Simulation summary

- Ge7N8 (space group Cm, monoclinic): r²SCAN+rVV10 E_f 0.0 eV/atom
- Ca2HfZrO6 (space group P21/c): r²SCAN K_0 167 GPa
- CrB-type tantalum monoboride: GGA-PBEsol E_f -0.9 eV/atom
- LaY3Hf2Ta2N10 (space group Amm2): r²SCAN volumetric mass density 8.89 g/cm^3, decomposition energy ΔE_d (compound minus competing phases) 29 meV per atom, E_coh per atom 6.87 eV/atom
- Zr2CS2 (space group P-3m1, trigonal): r²SCAN K_0 42 GPa
- WSi2P4 (space group P21/m): r²SCAN volumetric mass density 4.50 g/cm^3, decomposition energy ΔE_d (compound minus competing phases) 61 meV per atom, E_coh per atom 4.66 eV/atom, DOS at E_F 0.08 per eV per atom
- KBaFeS4 (space group Pnma): HSE calculated bandgap 0.0 eV
- RbLa5O5Te3 (space group P4/nmm): r²SCAN E_f -3.0 eV/atom
- alpha-PbO2-type stannic oxide: HSE calculated lowest direct bandgap 3.22 eV, volumetric mass density 7.07 g/cm^3, decomposition energy ΔE_d (compound minus competing phases) 19 meV per atom [lab value: SnO2 (Pbcn): band gap 3.74 eV (film, optical transmission); SnO2 (tetragonal, hexagonal or orthorhombic): density 6.95 g/cm³]
- Sc2CrO6 (space group I-42m, tetragonal): r²SCAN volumetric mass density 3.81 g/cm^3, decomposition energy ΔE_d (compound minus competing phases) 45 meV per atom, E_coh per atom 6.06 eV/atom
- Sc8B8N3Cl (space group P3m1, trigonal): r²SCAN K_0 170 GPa
- SmNiGe (space group Pnma, orthorhombic), NM calculation: r²SCAN volumetric mass density 8.45 g/cm^3, DOS at E_F 0.722 per eV per atom
- Ge2O3 (space group R-3, rhombohedral): r²SCAN volumetric mass density 4.62 g/cm^3, E_coh per atom 4.81 eV/atom
- MgAlVO4 (space group Imma, orthorhombic): r²SCAN cell volume per atom 10 Å3/atom
- Sc4Cu3Ag (space group Im-3m), (110) surface: r²SCAN surface formation energy 1.4 J/m2
- TlCuZn12S14 (space group P1, triclinic), (1-11) face: r²SCAN (remark: may be polar) surface formation energy 0.6 J/m2